Simulation summary

## Ga3AlP2Sb2 (Amm2, No. 38), neutral v_Ga (site 1 of 2), 32-atom cell, from the pure elements
PET-OMAD-S (machine-learned potential) results
formation enthalpy: 2.2 eV

## BaTiN2 (P4/nmm, No. 129), neutral v_N (4-fold site), 32-atom cell
hybrid DFT (HSE06) results
remark: doubtful
total magnetization of the cell: 0.500 μB
maximum atom-resolved spin moment: 0.050 μB

## CrNi2 (I4/mmm, No. 139), (001) slab, 16.0 Å film
DFT-PBEsol results
E_surf: 2.6 J m-2

## β-tellurium trioxide, P_Te, 1 in 8
TASK results
theoretical widest band gap in the vicinity of the Fermi level: 1.736 eV
theoretical gap between the highest occupied and lowest unoccupied levels: 0.000 eV
experimental value: undoped TeO3 (VF3-type rhombohedral (phase I, beta-TeO3), R-3c): band gap = 3.25 eV (powder)